Computed values

At the r2SCAN+rVV10 level, a neutral interstitial hydrogen atom (H_{i}) in trigonal Te (space group P3_221) (biaxially strained by +1.6% in the (0001) plane, cell of 27 atoms) shows a calculated HOMO-LUMO gap of 0.000 eV.
At the GGA-PBE level, the (11-20) surface of Li2GeWO6 (space group R-3) (7.6 Å film) shows a mean nearest-neighbour distance of 1.852 Å, a separation of the film's two opposite outermost atomic planes of 8.277 Å and a shortest interatomic distance of 1.736 Å.
According to PW91, the ordered CdS0.8Se0.2(11-20) surface (space group R3m) (6.2 Å thin film) has a calculated energy gap of 1.94 eV.
At the DFT-LDA level, a two-dimensional crystal of TiS2 (space group P-3m1) (layer count 1) shows an energy of cleavage of 0.37 J m-2.
According to GGA-PBE, the ordered Cd0.5Zn0.5Te(11-20) surface (space group P3m1) (9.0 Å thin film) has an E_surf of 0.15 J m-2.
At the GGA-PBE level, B6P5N (space group P31m) shows a formation energy per atom of -0.43 eV/atom.
According to r2SCAN+rVV10, Ge2Sb4Se3Te5 (space group Cm) has an average layer spacing d_avg of 13.66 Å.
According to RPBE, the In2GaPAs2(010) surface (space group Cm) (4.2 Å thin film) (remark: doubtful: it includes the strain energy of another functional's geometry) has an E_surf of 0.31 J m-2.
At the r²SCAN level, titanium replacing molybdenum (Ti_{Mo}) in LiMoC2 (space group R-3m) (1 of 7 replaced) (remark: doubtful: the cells may differ in a second way, such as a distortion that only some of them made, so their differences needn't come from the stated change) shows a substitutional energy of -0.40 eV.
At the GGA-PBE level, the (10-10) surface of V2C (space group P-3m1) (7.5 Å film) shows an electron work function of 2.75 eV.
At the PBE+D4 level, the ZnO(10-10) surface (5.7 Å thin film) (remark: doubtful: it includes the strain energy of another functional's geometry) shows an E_surf of 1.03 J m-2.
According to GGA-PBE, the WFe2Al(110) surface (space group Fm-3m) (8.3 Å thin film) (remark: not the ground state) has a DOS within ~0.2 eV of EF of 0.760 states/eV per atom, a spin polarisation in the vicinity of the Fermi level of -39.03 % and a maximum local spin moment of 1.241 μ_B.
At the GGA-PBEsol level, the fcc Ru(111) surface (6.5 Å thin film) shows an E_surf of 2.67 J m-2.
At the GGA-PBE level, a neutral oxygen vacancy defect (Vac_{O}) (3-fold site) in M'-YTaO4 (space group P2/c) (24 atoms per supercell, pure elements as reference) shows a ΔEf of 6.50 eV.
At the GGA-PBEsol level, sulfur replacing chlorine (S_{Cl}) in ordered KCl0.5Br0.5 (space group R-3m) (1 of 7 replaced) shows a net magnetic moment of the simulation cell (spin only) of 0.999 μ_B and a maximum local spin moment of 0.493 μ_B.
At the GGA-PBE level, the beta-Si3N4(0001) surface (5.9 Å thin film) shows a CBM depth below vacuum of 3.91 eV. In experiments on Si3N4 (amorphous), the electron affinity is 2 eV.
At the GGA-PBEsol level, Na5ReO6 (space group C2/m) shows a mean Na–neighbor distance (4 nearest neighbors) of 2.321 Å.
According to HSE03, the (110) surface of cubic BAs (space group F-43m) (5.1 Å film) has a calculated energy gap of 0.00 eV. In the lab, BAs (cubic, F-43m) shows a band gap of 2.1 eV (single crystal, (110) face, approximate, interior of cleaved surface, p-type, possible tip-induced band bending, scanning tunnelling spectroscopy).
At the r2SCAN+rVV10 level, the TaNb2C3(10-10) surface (space group P-3m1) (5.4 Å thin film) (remark: doubtful: it includes the strain energy of another functional's geometry) shows an E_surf of 3.58 J m-2.
At the GGA-PBEsol level, the ordered InP0.5As0.5(11-20) surface (space group P3m1) (4.2 Å thin film) shows a CBM depth below vacuum of 3.64 eV.
At the DFT-LDA level, MnFeNi2 (space group I-4m2) (remark: not the ground state) shows a DOS within ~0.2 eV of EF of 1.600 states/eV per atom, a Fermi velocity averaged over the Fermi surface of 2.061 10⁵ m/s, a spin polarisation in the vicinity of the Fermi level of -1.08 % and a maximum local spin moment of 0.671 μ_B.
According to GGA-PBE, the (001) surface of RhGe (space group Pnma) (13.0 Å film) has an E_surf of 1.46 J m-2.
At the PET-OMat-S (machine-learned potential) level, the Ti4Al2CN(10-10) surface (space group P-3m1) (13.0 Å thin film) shows an E_surf of 2.43 J m-2.
According to GGA-PBE, AlNi (space group P4/mmm) (remark: doubtful) has a Debye temperature from elastic constants of 506.4 K.
At the HSE06@PBE level, a two-dimensional crystal of NbWReS6 shows a CBM depth below vacuum of 4.14 eV.
At the SevenNet-l3i5 (machine-learned potential) level, defect chalcopyrite CdGa2Se4 shows an average volume per atom of 27.2 Å^3/atom. Experiment gives CdGa2Se4 (I-4) a volume of 25.28 Å³/atom (diffraction).
According to GGA-PBE, the L11 NiCu(11-20) surface (3.8 Å thin film) has an E_surf of 1.95 J m-2.
According to rigid-ion Morse (force field), Zr2SnSiO8 (space group P-1) has an average volume per atom of 11.4 Å^3/atom.
At the r²SCAN level, a neutral selenium vacancy defect (Vac_{Se}) in a sheet of GaSe (+2% in-plane biaxial strain, 36-atom supercell) shows a CBM depth below vacuum of 4.70 eV.
According to GGA-PBEsol, the Mg2CdZnO4(110) surface (space group P4mm) (8.8 Å thin film) has a calculated lowest direct bandgap of 1.837 eV.
According to HSEsol, the CdSiBi2(110) surface (space group I-42d) (9.2 Å thin film) has a calculated energy gap of 0.43 eV.
According to GGA-PBEsol, HfZrSi2O8 (space group I-4) has an average volume per atom of 9.7 Å^3/atom.